Calculated properties

DFT (PBE) run on Pt4Zn3Sn3 (space group P2/m) finished: DOS near EF (about ±0.2 eV) = 0.280 states/eV per atom
DFT (PBEsol) run on B2 cobalt aluminide (space group Pm-3m) finished: DOS near EF (about ±0.2 eV) = 0.406 states/eV per atom
PBE+rVV10L run on Hf2CrN3 (space group P-3m1) finished: DOS near EF (about ±0.2 eV) = 0.321 states/eV per atom, spin polarization near the Fermi level = -10.92 %, maximum spin magnetic moment on a single atom = 2.013 Bohr magnetons
r2SCAN meta-GGA run on TiMoSi4 (space group F222) finished: DOS near EF (about ±0.2 eV) = 0.315 states/eV per atom
r2SCAN meta-GGA run on half-Heusler PtMnSb finished: DOS near EF (about ±0.2 eV) = 0.301 states/eV per atom, mean Fermi velocity ⟨vF⟩ = 8.152 10⁵ m/s, spin polarization near the Fermi level = 42.19 %, maximum spin magnetic moment on a single atom = 4.120 Bohr magnetons [experimental value: ordered moment = 4.02 μB (half-Heusler, for Mn, spin moment only, XMCD sum rules)]
rVV10 run on Ga2S2Se (space group P-3m1), under 2 GPa finished: DOS near EF (about ±0.2 eV) = 0.528 states/eV per atom
DFT (PBEsol) run on B2 nickel monoaluminide (space group Pm-3m) finished: DOS near EF (about ±0.2 eV) = 0.410 states/eV per atom, shear modulus (VRH average) = 79.34 GPa, aggregate Young's modulus Y (VRH) = 206.5 GPa, stiffness matrix element C11 = 224.7 GPa, stiffness matrix element C12 = 147.8 GPa, stiffness matrix element C44 = 128.3 GPa [experimental value: shear modulus = 71.5 GPa (B2, 298 K), Young's modulus = 184 GPa (single crystal, aggregate average of measured single-crystal constants), C11 = 199 GPa, C12 = 135.4 GPa (single crystal), C44 = 112 GPa (B2, single crystal, 298 K)]
AM05 run on cubic MoC (space group Fm-3m) finished: DOS near EF (about ±0.2 eV) = 0.611 states/eV per atom